La4Ir2In5 (P2/m); r²SCAN; computed band gap with spin-orbit coupling 0.00 eV
KHgSb (P6₃/mmc); r2SCAN+rVV10; computed band gap with spin-orbit coupling 0.17 eV [observed: band gap = 0.2 eV (roughly, an indirect gap, at 10 K, by angle-resolved photoemission, on a single crystal)]
WFe₃Pd₁₂ (P4/mmm); r²SCAN; computed band gap with spin-orbit coupling 0.00 eV
CuHf₄N₃ (R-3m); HSE; computed band gap with spin-orbit coupling 0.00 eV
CrPd6Au2 (P42/mnm); r²SCAN; computed band gap with spin-orbit coupling 0.00 eV
LaPd₂Sb (R-3m); r²SCAN; computed band gap with spin-orbit coupling 0.00 eV
Yb2FeAl3 (R-3m); r²SCAN; computed band gap with spin-orbit coupling 0.00 eV
Tl4AcNp3O12 (C2/m); r2SCAN+U; computed band gap with spin-orbit coupling 1.35 eV
SrNiUS₄ (P2₁/m); r²SCAN; computed band gap with spin-orbit coupling 0.00 eV
BaAu₄ (I4/mmm); r²SCAN; computed band gap with spin-orbit coupling 0.00 eV
Ti₂VPt₅ (Ibam); r²SCAN; computed band gap with spin-orbit coupling 0.00 eV
Hf₂MoSi₂ (P4/mbm); r²SCAN; computed band gap with spin-orbit coupling 0.00 eV
SrPdPtIn₂ (P4/nmm); r²SCAN; computed band gap with spin-orbit coupling 0.00 eV
Mg₂Ag₇Sn₂Bi (Cmmm); HSE; computed band gap with spin-orbit coupling 0.00 eV
Ca₃Pt₂Si₄ (C2/m); r²SCAN; computed band gap with spin-orbit coupling 0.00 eV
LaAuAs (Cm); HSE; computed band gap with spin-orbit coupling 0.00 eV
Cu3SbF12 (Im-3m); r²SCAN; computed band gap with spin-orbit coupling 0.00 eV
Ti₃Bi₂ (R-3m); r²SCAN; computed band gap with spin-orbit coupling 0.00 eV
half-Heusler LuPdBi (F-43m); HSE; computed band gap with spin-orbit coupling 0.00 eV
CaMg₃Au₄ (P4/mmm); r²SCAN; computed band gap with spin-orbit coupling 0.00 eV
Cs₄CaSn₃Br₁₂ (Im-3m); HSE; computed band gap with spin-orbit coupling 1.62 eV
Y₃PdPtAgIn₃ (P-6); r²SCAN; computed band gap with spin-orbit coupling 0.00 eV
Ta₂Rh₃Pd₃ (Pmmm); r²SCAN; computed band gap with spin-orbit coupling 0.00 eV
La₂NiRh₄Sb₃ (P-4m2); r²SCAN; computed band gap with spin-orbit coupling 0.00 eV